At the PBEsol level, the (001) surface of LiScO2 [P41212] (8.2 Å film) shows an ionization potential of 5.1 eV.

According to PBE, the (11-20) surface of wurtzite InSb [P63mc] (11.7 Å film) has an ionization potential of 4.7 eV. Measurements on InSb (F-43m) find an ionisation energy of 4.77 eV.

According to r2SCAN+D3(BJ), a sheet of Sn2Pt2S7Se [Cm] (1 layer) (remark: doubtful) has an ionization potential of 6.6 eV.

According to HSE06@PBE, ordered CdS0.8Se0.2 (100) [Imm2] (film thickness 6.2 Å) has an ionization potential of 6.5 eV.

At the HSE06@PBE level, a sheet of Sb4SSeTe4 [Pm] (2 layers) (remark: doubtful) shows an ionization potential of 5.6 eV.

At the HSE06 level, SnS (010) [Pnma] (film thickness 6.0 Å) shows an ionization potential of 5.2 eV. In experiments on SnS (Pnma), the ionisation energy is 4.71 eV (single crystal, 300 K, XPS).

At the PBE0@PBE level, CdZrCSe (11-20) [P3m1] (film thickness 4.0 Å) shows an ionization potential of 5.0 eV.

According to r²SCAN, a 2D slab of NaBiAsBr [R3m] (1 monolayer) (remark: doubtful) has an ionization potential of 4.1 eV.

According to HSE06, a 2D slab of Sb4SSe2Te3 [Cm] (number of layers: 3) (remark: doubtful) has an ionization potential of 5.3 eV.

According to LDA, the (110) surface of InAlN2 [I-42d] (9.9 Å film) has an ionization potential of 5.6 eV.

At the HSE06@PBE level, CSi2N4 (010) [P21/m] (film thickness 4.1 Å) shows an ionization potential of 6.4 eV.

At the rVV10 level, a 2D slab of orthorhombic PdS2 (number of layers: 4) shows an ionization potential of 5.1 eV.

According to LDA, tetragonal rutile SnO2 (100) (film thickness 9.5 Å) has an ionization potential of 8.4 eV. Measurements on SnO2 (rutile, P42/mnm) find an ionisation energy of 8.5 eV.

According to PBEsol, the (11-20) surface of CdZn4S4Se [R3m] (7.8 Å film) has an ionization potential of 6.0 eV.

According to HSE06@PBE, a 2D slab of Ge2Sb2S5 [P-3m1] (number of layers: 2) has an ionization potential of 5.5 eV.

According to PBE, ordered Si0.5Ge0.5 (11-20) [R-3m] (3.9 Å film with H-terminated surfaces) has an ionization potential of 5.0 eV.

According to HSE06@PBE, a 2D slab of WS2 [P63/mmc] (number of layers: 2) has an ionization potential of 5.5 eV. Measurements on WS2 (R3m) find an ionisation energy of 5.74 eV (film, 1 layer).

According to r²SCAN, wurtzite InN (11-20) (film thickness 9.0 Å) has an ionization potential of 5.5 eV.

According to LDA, a 2D slab of Ga6Te3Se2S (remark: doubtful) has an ionization potential of 5.4 eV.

According to PBE0@PBE, a 2D slab of ordered HfSe1.5S0.5 [Cm] (1 monolayer) has an ionization potential of 6.4 eV.

According to rSCAN, the (11-20) surface of GaAlSb2 [R3m] (11.0 Å film) has an ionization potential of 5.0 eV.

According to HSE06@PBE, a 2D slab of ordered HfS1.25Se0.75 [Cm] (number of layers: 2) has an ionization potential of 6.4 eV.

At the PBE+D4 level, a 2D slab of BiTeI [P3m1] (number of layers: 3) (remark: doubtful) shows an ionization potential of 4.7 eV.

According to r²SCAN, a thin (110)-oriented layer of HgSe (thickness of about 9 Å, with substitution of the outermost Se by Te) has an ionization potential of 5.0 eV.

According to PBE, a 2D slab of MnP2GeSe6 has an ionization potential of 5.1 eV.

At the rev-vdW-DF2 level, a sheet of ReAg2Cl6 [R-3] (2 layers) shows an ionization potential of 6.3 eV.

At the SCAN level, the (001) surface of CsSi [Cmcm] (7.8 Å film) shows an ionization potential of 2.3 eV.

At the RPBE level, a 2D slab of Pt4Te3SSe4 (remark: doubtful) shows an ionization potential of 4.9 eV.

According to PBE0@PBE, the (11-20) surface of wurtzite MgTe [P63mc] (11.4 Å film) has an ionization potential of 6.7 eV.

According to PBEsol, ZnTe (10-10) [P6422] (film thickness 9.9 Å) has an ionization potential of 4.8 eV. Measurements on ZnTe (F-43m) find an ionisation energy of 5.79 eV.

At the LDA level, In3Ga2P2As3 (11-20) [R3m] (film thickness 4.1 Å) shows an ionization potential of 5.4 eV.

According to WC, a (001)-oriented surface of galena (PbS) (film thickness 11.9 Å) has an ionization potential of 4.5 eV. When PbS (Fm-3m) is measured, the ionisation energy is 5 eV (photoemission threshold).